WNiO₄ (space group P2/c) was studied in HSE, where its computed band gap equals 3.57 eV. When it is measured, the band gap is 2.97 eV (wolframite). B₆As₅Sb (space group Pm) was studied in DFT-LDA, where its volume equals 14.1 Å³ per atom. HfB₁₂ (space group Fm-3m) was studied in PET-OMat-S (machine-learned potential), where its formation energy equals -0.19 eV per atom. Within HSE, PdMg₂O₃ (space group Immm) (remark: doubtful: a missing or small moment may come from starting with too little spin, or none) is found to have a computed band gap of 0.00 eV. FeTa₆Sb₂ (space group P-62m) was studied in MACE-MPA-0 (machine-learned potential), where its elastic constant C44 equals 92.00 GPa, its Poisson's ratio (Hill average) equals 0.354, its longitudinal speed of sound in a polycrystal equals 4.621 km/s, its transverse speed of sound in a polycrystal equals 2.198 km/s and its elastic Debye temperature equals 280.9 K. SbInF6 (space group R-3) (-2.25% biaxial strain in the (0001) plane, other dimensions held) was studied in r²SCAN, where its mean electron effective mass equals 0.62 electron masses. Within HSE, InSc₂O (space group R-3m) is found to have an elastic constant C13 of 57.15 GPa, an elastic constant C33 of 213.4 GPa, an elastic constant C44 of 73.51 GPa, a Poisson's ratio (Hill average) of 0.218, a longitudinal speed of sound in a polycrystal of 6.161 km/s and a transverse speed of sound in a polycrystal of 3.699 km/s. ScBiCl₆ (space group R-3) was studied in GGA-PBEsol (remark: without LO-TO splitting), where its highest zone-center phonon frequency equals 303 cm⁻¹. Within HSE, Ni₅Ru₄ (space group I4/mmm) is found to have a density of states within about 0.2 eV of the Fermi level of 0.927 states/eV per atom, a shear modulus (Hill average) of 112.5 GPa, a Young's modulus (Hill average) of 295.8 GPa, an elastic constant C11 of 440.5 GPa, an elastic constant C12 of 138.1 GPa and an elastic constant C13 of 205.9 GPa. Within HSE06+D3, C₃H₅N₉ (space group P-1) ((001)-plane biaxial strain: +1%) is found to have a volume of 9.9 Å³ per atom. Experimentally, unstrained C3H5N9 (P-1) has a volume of 9.92 Å³/atom (150 K, diffraction). Within optB86b-vdW, MgPd₂Y₃ (space group P4/mmm) (remark: doubtful: it includes the strain energy of another functional's geometry) is found to have a formation energy of -0.62 eV per atom. Within r²SCAN, inverse perovskite SnCa₃O (at p = 2 GPa) is found to have a lattice constant a of 4.777 Å, a density of 3.884 g/cm³, a mean distance to the nearest neighbour of 2.586 Å, a shortest distance from Sn to its first shell of neighbours of 3.378 Å, a longest distance from Sn to its first shell of neighbours of 3.378 Å and a change in volume of -3.056 %. In the lab, SnCa3O (cubic antiperovskite, Pm-3m) at ambient pressure shows a = 4.83 Å. V₂Ba₃O₆ (space group I4/mmm) was studied in GGA-PBEsol, where its formation energy equals -2.61 eV per atom. ordered HgSnAs₀.₅Sb₁.₅ (space group Amm2) was studied in HSE, where its computed band gap equals 0.00 eV. Within GGA-PBEsol, InCuBa (space group C2/m) is found to have a formation energy of -0.23 eV per atom. Within r²SCAN, CoCa₈ (space group Fm-3m) (+1.5% [110] uniaxial strain) (remark: doubtful) is found to have a density of states within about 0.2 eV of the Fermi level of 0.757 states/eV per atom. Within AM05, SrHSeBr (space group P6₃mc) is found to have a bulk modulus of 19 GPa. CrLaO₃ (space group Imma) was studied in ωB97X, where its computed smallest direct gap equals 9.764 eV and its largest spin moment on one atom equals 2.786 μB. When CrLaO3 (orthorhombic, Pnma) is measured, the optical gap is 3.4 eV (optical measurement). When CrLaO3 (perovskite, Pnma) is measured, the ordered moment is 2.8 μB (for Cr). Within r²SCAN, BiCu₂SbS₂Cl₄ (space group Amm2) (remark: doubtful: two programs disagree under PBEsol) is found to have a lattice constant c of 13.18 Å. magnetite (Fe₃O₄) (space group Fd-3m) was studied in GGA-PBEsol, where its volume equals 10.1 Å³ per atom. In experiments on Fe3O4 (Fd-3m), the volume is 10.57 Å³/atom (293 K, diffraction). Within HSE, stannite-type SnZnAg₂S₄ is found to have an onset of strong absorption (10 per μm) of 2.588 eV, a reflectance at 589 nm of 20.68 %, a refractive index at 589 nm of 2.650, an extinction coefficient at 589 nm of 0.203, a refractive index at 193 nm of 2.375 and an extinction coefficient at 193 nm of 1.306. Within DFT-LDA, AlZnBa₂ (space group Imm2) (remark: doubtful: it includes the strain energy of another functional's geometry) is found to have a formation energy of -0.15 eV per atom. CdAgNaSeS (space group P3m1) (+3% [1-100] uniaxial strain) was studied in WC, where its computed band gap equals 0.00 eV. CrB-type VB (-1.5% [100] uniaxial strain) was studied in SCAN+rVV10, where its density of states within about 0.2 eV of the Fermi level equals 0.282 states/eV per atom, its mean Fermi velocity equals 4.286 10⁵ m/s, its energy relative to the unstrained cell equals 3.491 meV/atom and its uniaxial stress, positive in tension equals -7.727 GPa.